Simulation summary

| formula | symmetry | system | method | remark | result | measured |
|---|---|---|---|---|---|---|
| Li2MgRuO4 | P2/m | neutral Mg-on-Li antisite (site 1 of 2), 32-atom cell | GGA-PBEsol | - | N(E) within ~0.4 eV of EF 0.338 states/eV per atom; DOS spin polarization near EF -67.14 %; total magnetic moment per cell 6.947 Bohr magnetons; largest atomic spin magnetic moment 1.129 Bohr magnetons | - |
| YZr₃N₄ | Pm3̄m | Ta-for-Zr substitution (TaZr), substitution level 1/12 | r²SCAN | - | N(E) within ~0.4 eV of EF 0.299 states/eV per atom | - |
| Ta₃Nb₅C₆Si₂ | P3m1 | W-for-Ta substitution (WTa) (site 3 of 3), with 16.7% tungsten | r2SCAN-L | - | N(E) within ~0.4 eV of EF 0.403 states/eV per atom | - |
| Ba₂YFe₃O₈ | P4/mmm | - | r²SCAN | not the ground state | N(E) within ~0.4 eV of EF 0.181 states/eV per atom; DOS spin polarization near EF -57.98 %; largest atomic spin magnetic moment 3.843 Bohr magnetons | ordered moment = 3.49 μB (for Fe, 295 K, neutron powder diffraction) |